When Ti4CO in P2/m is calculated with MS0, the density of electronic states g(E) within roughly 0.2 eV on either side of the Fermi level is 0.732 states/eV per atom.

We ran rVV10 on Br3 Ge4 I5 in Cm and found that its formation energy per atom is -0.8 eV per atom.

When As1 Cs1 Li2 in R$\bar{3}$m is calculated with DFT-LDA, the lowest zone-center optical phonon frequency (negative if imaginary) is 33.55 cm-1.

When Ca3AlO in Pm-3m is calculated with r²SCAN, the theoretical density is 2.401 g/cm3, the ⟨d$_{NN}$⟩ is 2.617 Å, the a-axis length is 4.833 Å and the ⟨d$_{NN}$⟩ (Al site, 12-fold coordination) is 3.417 Å.

We ran GGA-PBEsol on Ag1 Al3 Ge2 Mg3 in P$\bar{6}$2m and found that its lowest zone-center optical phonon frequency (negative if imaginary) is 92.34 cm-1, its phonon-limited basal-plane resistivity at 300 K is 20.21 uOhm cm, its ρ$_{ph}$(300 K) along c is 17.37 uOhm cm, its electron-phonon coupling constant λ is 0.403 and its 300 K electron mean free path is 8.728 nm.

In experiments on CrPt3 (Pm-3m), a = 3.874 Å (quoted Cr-Cr distance along the cube edge). We ran r²SCAN on Cu3Au-type CrPt$_3$ and found that its a-axis length is 3.896 Å, its theoretical density is 17.89 g/cm3 and its ⟨d$_{NN}$⟩ is 2.755 Å.

We ran r²SCAN on Ba1 Ge3 Pd1 in I4mm (uniaxial strain ε = -2% along [110]) (remark: without LO-TO splitting) and found that its highest optical phonon frequency at Γ is 206 cm-1.

When Al2 Ga1 V3 Zn6 in C2/m (under biaxial strain of -0.75% in the (001) plane) is calculated with PET-OMat-S (machine-learned potential) (remark: without LO-TO splitting), the highest optical phonon frequency at Γ is 336 cm-1.

When V2MoFe in F-43m is calculated with MACE-MPA-0 (machine-learned potential), the K$_0$ is 238 GPa.

We ran r2SCAN+D3(BJ)-ATM+SOC on InGa3P3Sb in P3m1 (-1.6% biaxial strain in the (11-20) plane) and found that its atomic volume is 23 Å^3/atom.

When As1 F5 K1 O1 Rb1 in Imm2 is calculated with SevenNet-0+D3(BJ) (machine-learned potential), the atomic volume is 17 Å^3/atom.

We ran AM05 on Al1 Au1 Hf1 in F$\bar{4}$3m and found that its average electron effective mass is 0.31 m₀.

We ran optB88-vdW on MgSc3O in Pm-3m (+4.5% shear strain between [110] and [001]) and found that its density of electronic states g(E) within roughly 0.2 eV on either side of the Fermi level is 0.567 states/eV per atom, its strain energy E$_s$ is 8.222 meV per atom and its τ$_{shear}$ is 3.165 GPa.

We ran MS1 on SrMgAl4 in P6/mmm and found that its formation energy per atom is -0.2 eV per atom.

In the lab, unstrained MgSe (zinc blende, F-43m) shows a band gap of 4.05 eV (300 K). We ran GGA-PBEsol on rock-salt MgSe in Fm-3m (-3% uniaxial strain along [111]) and found that its calculated smallest valence-to-conduction band gap at the same k-point is 2.360 eV.

When Fe1 Nb1 V1 in Imma is calculated with GGA-PBEsol, the K$_0$ is 233 GPa.